At the DFT-PBEsol level, MgZn2O3 (space group I-4m2) (+2% (110) biaxial strain) shows a lattice constant a of 3.225 Å, a lattice constant c of 13.79 Å, a density of 4.706 g/cm³, a mean distance to the nearest neighbour of 1.978 Å, a shortest distance from Mg to its first shell of neighbours of 1.973 Å and a longest distance from Mg to its first shell of neighbours of 1.973 Å.
At the AM05 level, Mn4FeRu3Ni4Al4 (space group P-43m) (lattice parameters set to Mn4FeRu3Ni4Ga4 values) shows a net moment of 1.00 μB per atom.
According to DFT-PBEsol, KFeS3 (space group R-3m) has a volume of 20.8 Å³ per atom.
At the DFT (LDA) level, Zr2Sn2S5Se3 (space group P3m1) shows a calculated band gap of 0.40 eV.
According to DFT-r2SCAN, Ti2FeIr2CuGa2 (space group P-4m2) ((001) plane strained biaxially by -1.5%, remaining dimensions unchanged) has a net moment of 0.17 μB per atom.
According to PBE0, AgSbS2 (space group R-3m) has a calculated band gap of 1.22 eV. Measurements on AgSbS2 (miargyrite, monoclinic, Cc) find a band gap of 1.72 eV (powder, diffuse reflectance spectroscopy).
At the DFT-r2SCAN level, Fe4TiSi3 (space group P4/mmm) shows a volume of 10.7 Å³ per atom.
At the DFT-r2SCAN level, LaFe2Pb (space group P6_3/mmc) (remark: doubtful; without LO-TO splitting) shows a top optical phonon of 214 cm⁻¹.
According to DFT-HSE06, fluorite-type LaH2 has a density of states within about 0.2 eV of the Fermi level of 0.247 states/eV per atom, a mean Fermi velocity of 6.515 10⁵ m/s, a shear modulus (Hill average) of 37.72 GPa, a Young's modulus (Hill average) of 95.02 GPa, an elastic constant C11 of 95.53 GPa and an elastic constant C12 of 51.04 GPa.
According to MACE-MPA-0 (machine-learned potential), LaSnO (space group P4/nmm) has a bulk modulus of 64 GPa.
According to DFT-PBEsol, TaMo2B2 (space group P4/mbm) (+1.6% (001) biaxial strain) has a density of states within about 0.2 eV of the Fermi level of 0.541 states/eV per atom and a mean in-plane stress, positive in tension of 9.136 GPa.
At the DFT-r2SCAN level, Cr3W6Ta2 (space group C2/m) shows a calculated band gap of 0.00 eV.
At the PET-OMAD-S (machine-learned potential) level, BaSe (space group P6_3/mmc) shows a shear modulus (Hill average) of 17.39 GPa, a Young's modulus (Hill average) of 45.08 GPa, an elastic constant C11 of 52.52 GPa, an elastic constant C12 of 30.73 GPa, an elastic constant C13 of 20.17 GPa and an elastic constant C33 of 87.68 GPa.
According to DFT-HSE06, Sn3Cd3STe5 (space group Cm) (on the lattice of Sn3Ge3STe5) has a calculated band gap of 0.00 eV.
According to HSE06+D3(BJ), Sn4Ta4TeSe3 (space group I4mm) (-1% (001) biaxial strain) has a calculated band gap of 0.00 eV.
According to DFT-PBEsol, GdCu2P2 (space group I4/mmm) has a net moment of 1.38 μB per atom.
According to EAM (force field), Ag5Au2 (space group I4/mmm) has a bulk modulus of 111 GPa.
At the DFT-PBEsol level, AgSe (space group I4/m) shows a density of states within about 0.2 eV of the Fermi level of 0.318 states/eV per atom.
According to HSEsol, hexagonal La2O2S (space group P-3m1) has a calculated band gap of 4.06 eV.
At the PET-OMat-S (machine-learned potential) level, HfRh4In2Si (space group P4/mmm) (+2% (001) biaxial strain) shows an energy relative to the unstrained cell of 6.534 meV/atom and a mean in-plane stress, positive in tension of 2.915 GPa.
According to SCAN, YPt2Sn2 (space group I4/mmm) has a density of states within about 0.2 eV of the Fermi level of 0.475 states/eV per atom.
According to PET-OMat-S (machine-learned potential), FePd6Pt (space group P4/mmm) has an energy of formation of -0.08 eV per atom.
According to MACE-MPA-0 (machine-learned potential), MgY2GaO (space group P4/mmm) has an elastic constant C44 of 61.19 GPa, a Poisson's ratio (Hill average) of 0.242, a longitudinal speed of sound in a polycrystal of 5.515 km/s, a transverse speed of sound in a polycrystal of 3.216 km/s and an elastic Debye temperature of 396.8 K.
According to SCAN+rVV10, Pb5CdSeTe5 (space group P3m1) (-1.6% (0001) biaxial strain) has a mean electron mass of 0.18 electron masses.